{"formula": "AuW3", "sg": "Pm-3n, no. 223", "case": "+0.8% uniaxial strain along [111]", "xc": "PBEsol", "volume [Å³ per atom]": 15.8}
{"formula": "CoNi3Cu4", "sg": "P-4m2", "xc": "LDA", "remark": "without LO-TO splitting", "top optical phonon [cm⁻¹]": 297}
{"formula": "CdNaS2Tl", "sg": "P2/c, no. 13", "xc": "GW (G0W0@r2SCAN)", "calculated band gap [eV]": 2.74}
{"formula": "Lu3Sb4Sc", "sg": "Pm-3m, no. 221", "case": "+3% uniaxial strain along [111]", "xc": "PET-OMAD-S+D3(BJ) (machine-learned potential)", "energy relative to the unstrained cell [meV/atom]": -0.651, "uniaxial stress, positive in tension [GPa]": -0.245}
{"formula": "Al5As4In2P3", "sg": "R3m, no. 160", "xc": "PET-OMat-S (machine-learned potential)", "shear modulus (Hill average) [GPa]": 37.11, "Young's modulus (Hill average) [GPa]": 93.69, "elastic constant C11 [GPa]": 120.4, "elastic constant C12 [GPa]": 40.51, "elastic constant C13 [GPa]": 33.98, "elastic constant C33 [GPa]": 133.8}
{"formula": "CoRuSi4", "sg": "R-3m, no. 166", "xc": "PBEsol", "density of states within about 0.4 eV of the Fermi level [states/eV per atom]": 0.405}
{"formula": "Cu2Sb-type MnAlGe", "sg": "P4/nmm", "case": "+1% uniaxial strain along [100]", "xc": "HSE06", "net moment [μB per atom]": 1.20, "experiment": "MnAlGe (P4/nmm): net moment 0.567 μB/atom (extrapolated to 0 K, by magnetisation measurements, on a single crystal)"}
{"formula": "CPbY3", "sg": "Pm-3m, no. 221", "case": "-1.6% biaxial strain in the (110) plane", "xc": "PBEsol", "density of states within about 0.2 eV of the Fermi level [states/eV per atom]": 0.430, "energy relative to the unstrained cell [meV/atom]": 7.226, "mean in-plane stress, positive in tension [GPa]": -3.188}